| formula | space group | system | method | result | expt. |
|---|---|---|---|---|---|
| tetragonal Cs3 H7 Mg2 | I4/mmm, No. 139 | - | r2SCAN | mean reaction energy for full H2 release 1.17 eV per molecule; relative mass loss Δm/m0 on full H2 removal 1.55 % | - |
| Ga2Te5 | I4/m | (121) surface | r2SCAN+rVV10 | surface formation energy 0.4 J m⁻² | - |
| hexagonal Co5 Ni1 | P-62m, No. 189 | - | PBEsol+DMFT at 600 K with a fixed double counting, paramagnetic | PM-state E_gap (DMFT) 0.0 eV; DMFT mass enhancement 1/Z 2.12; DMFT-calculated electronic heat capacity coefficient per f.u. 94.7 mJ/(mol K²); largest equal-time local moment along one axis in DMFT 1.62 Bohr magnetons; maximum persistent local magnetic moment along one axis in the paramagnetic state (DMFT) 0.77 Bohr magnetons | - |
| tetragonal In1 Li1 Se4 Zn2 | I-42m, No. 121 | (110) slab | r2SCAN+rVV10 | surface formation energy 0.6 J m⁻² | - |
| Ni2GeO4 | Fd-3m | - | HSE06 | formation energy from the elements -1.6 eV per atom | - |
| fluorite-type SrCl2 | Fm-3m | - | r2SCAN+rVV10 | density 3.14 g cm⁻³; E_hull (compound itself excluded from the hull) 9 meV atom⁻¹; cohesive energy Ec 4.45 eV per atom | density 3.05 g/cm³ (cubic), cohesive energy 295.9 kcal/mol, or 4.277 eV per atom |
| orthorhombic O2 Sr1 Zn1 | Pnma, No. 62 | (012) slab | r2SCAN | surface formation energy 1.1 J m⁻² | - |
| jacobsite (MnFe2O4) | - | - | r2SCAN+U | formation energy from the elements -1.8 eV per atom | formation enthalpy -1.814 eV/atom (spinel, 298 K, galvanic cell EMF) |
| LaMn6Ge6 | Cmmm | - | r2SCAN | formation energy from the elements -0.2 eV per atom | - |
| triclinic Cu2 Mg1 O8 P2 | P1, No. 1 | - | r2SCAN+U | formation energy from the elements -2.2 eV per atom | - |
| tetragonal Ba3 O6 Sc2 | I4/mmm, No. 139 | compare: mixture | BEEF-vdW | formation energy calculated with the BEEF-vdW functional -3.129 eV per atom; σ(ΔEf) over the BEEF-vdW ensemble 0.318 eV per atom; spread in the energy relative to the mixture of competing phases 9 meV atom⁻¹; fraction of the ensemble in which it is lower in energy than the mixture of competing phases 99 % | - |
| CuAu-ordered Ga2SbAs | P-4m2, No. 115 | - | r2SCAN | calculated min. direct gap 0.26 eV | GaAs0.5Sb0.5 (alloy, F-43m): band gap 0.81 eV |
| tetragonal Mg5 S4 Se1 | I4/mmm, No. 139 | - | r2SCAN | net magnetization 0.0 μB per atom | - |
| tetragonal O2 Sr1 | I4/mmm, No. 139 | - | r2SCAN | formation energy from the elements -2.1 eV per atom | formation enthalpy -633.6 kJ/mol (298 K, Kubaschewski thermochemical tables) |
| orthorhombic O4 Sn1 V1 | Cmmm, No. 65 | - | r2SCAN+U | density 5.91 g cm⁻³; E_hull (compound itself excluded from the hull) 27 meV atom⁻¹ | - |
| rhombohedral B6 O1 | R-3m, No. 166 | - | r2SCAN | density 2.62 g cm⁻³; E_hull (compound itself excluded from the hull) -41 meV atom⁻¹; cohesive energy Ec 6.47 eV per atom | density 2.65 g/cm³ (B4C type, powder, calculated from cell for B12O2, X-ray density) |
| hexagonal Cu3 Ga2 Sc1 | P6_3/mmc, No. 194 | - | r2SCAN | ε at σ_max in tension 8 %; c-axis ideal tensile strength σ_ideal 9.34 GPa | - |
| orthorhombic SiS2 | - | - | r2SCAN+rVV10 | average volume per atom 24 A^3/atom | volume 24.96 Å³/atom (diffraction) |
| orthorhombic Ga1 P1 Ra2 S5 | Pnma, No. 62 | spin polarization neglected | r2SCAN+rVV10 | density 4.72 g cm⁻³; cohesive energy Ec 4.24 eV per atom | - |
| nickeline (NiAs) | P63/mmc | (10-11) surface, no spin | r2SCAN | electron work function 4.9 eV | - |
| tetragonal N5 Ta4 | I4/m, No. 87 | - | r2SCAN | density 13.12 g cm⁻³; E_hull (compound itself excluded from the hull) 52 meV atom⁻¹; cohesive energy Ec 7.47 eV per atom; D(EF) 0.16 per eV per atom | - |
| SrYScTe4 | Pnma | - | HSE06 | calculated min. direct gap 1.23 eV | - |
| tetragonal Al4 Li3 Rh1 | I4/mmm, No. 139 | - | r2SCAN | formation energy from the elements -0.4 eV per atom | - |
| tetragonal Co1 F2 | P4_2/mnm, No. 136 | (110) slab | r2SCAN | ionization potential (IP) 5.9 eV | - |
| rhombohedral As2 O8 Sr3 | R-3m, No. 166 | - | r2SCAN+rVV10 | formation energy from the elements -2.6 eV per atom | formation enthalpy -761 kcal/mol (precipitated) |
| FeCo8 | I4/mmm | - | r2SCAN | formation energy from the elements 0.0 eV per atom | - |
| orthorhombic Ge1 Ni1 Zr1 | Pnma, No. 62 | - | r2SCAN | net magnetization 0.0 μB per atom | - |
| hexagonal Ca1 Ni5 | P6/mmm, No. 191 | (11-21) slab | r2SCAN | surface formation energy 1.8 J m⁻² | - |
| NaInS2 | R-3m | - | r2SCAN | bulk elastic modulus 53 GPa | - |
| monoclinic Ba2 I1 P7 | P2_1/m, No. 11 | - | r2SCAN | calculated bandgap energy 2.0 eV | - |
| alpha-SbO2 | - | - | HSE06 | calculated min. direct gap 3.32 eV | band gap 3.26 eV (powder, UV-vis absorption at room temperature) |
| KUO3 | Pm-3m | - | r2SCAN | shear modulus 72 GPa; elastic modulus (E) 185 GPa | - |